First-principles data

Crystal; Space group; System; Theory; Result; observed
intermetallic NbRh; No. 10; at 6 GPa; r2SCAN meta-GGA; "longest Rh bond length in the first coordination shell 2.884 Å; ΔV/V0 -2.459 %"; -
Re3Al2Si4 (rhenium aluminum silicide); No. 5; -; r2SCAN meta-GGA; enthalpy of formation -0.3 eV per atom; -
wurtzite beryllium oxide; -; (11-20) in-plane biaxial strain of -0.75%; DFT (PBEsol); volume per atom 7 Å³ per atom; unstrained BeO (P63mc): volume 6.90 Å³/atom (diffraction)
zinc-blende SiGe; -; biaxially strained by +2% in the (110) plane, cell otherwise fixed; Tersoff (force field); "strain energy 10.85 meV/atom; average in-plane stress (σxx + σyy)/2 (tensile > 0) 3.911 GPa"; -